HSE run on Ta2Rh3Au in Pm finished: density of states within about 0.4 eV of the Fermi level = 0.436 states/eV per atom, energy of mixing from TaRh2 and TaAu2 in the Cmcm structure = -14.04 meV/atom
HSE run on MnSb2 in Pnnm (remark: doubtful: it relaxed to a cell whose proportions differ from the given one's by over 8%) finished: density of states within about 0.2 eV of the Fermi level = 0.246 states/eV per atom, spin polarisation near the Fermi level = 37.06 %, largest spin moment on one atom = 4.544 μB [measured: ordered moment 2.7 μB (for Mn, 4 K, powder neutron diffraction)]
HSE06+D3(BJ) run on Sn5SiP6 in Cm (remark: doubtful) finished: computed band gap = 0.23 eV
r²SCAN run on Pb2CdSnTe4 in R-3m finished: hole mass (harmonic mean over directions) = 0.247 m_e
GGA-PBEsol run on BaScCuTe3 in P21/m (remark: doubtful: the gap is so narrow that the bands may be crossed or inverted) finished: computed smallest direct gap = 0.059 eV
optB86b-vdW run on CdSnPAs in I212121, -1% isotropic strain within the (100) plane finished: computed band gap = 0.00 eV
SevenNet-0 (machine-learned potential) run on Ge3CO8 in C2 finished: formation energy = -1.45 eV per atom
r²SCAN run on Ta2Nb4Mo3W3 in I4/mmm finished: formation energy = -0.11 eV per atom
BEEF-vdW run on TiNbMoCo in F-43m (remark: doubtful) finished: mean Fermi velocity = 3.183 10⁵ m/s
r²SCAN run on V4Cr in R-3m finished: lattice constant a = 4.152 Å, lattice constant c = 12.87 Å, density = 6.635 g/cm³, mean distance to the nearest neighbour = 2.512 Å, shortest distance from V to its first shell of neighbours = 2.500 Å, longest distance from V to its first shell of neighbours = 2.931 Å
DFT-LDA run on Sc6AlGaN2 in Fm-3m finished: formation energy = -1.33 eV per atom
r²SCAN run on Ba2NiSbO6 in Fm-3m finished: volume = 12.9 Å³ per atom
rVV10 run on ZrPt2SSe5 in P3m1 (remark: without LO-TO splitting) finished: highest zone-center phonon frequency = 292 cm⁻¹
GGA-PBEsol run on ordered Ga0.75Al0.25Sb in Pm finished: volume = 28.7 Å³ per atom
GGA-PBEsol run on Ba2SiO4 in Fddd finished: formation energy = -3.00 eV per atom [measured: Ba2SiO4 (Pnma): formation enthalpy -544.8 kcal/mol]
r2SCAN+rVV10 run on Ti3Ir2NiZn3 in P-62m finished: formation energy = -0.58 eV per atom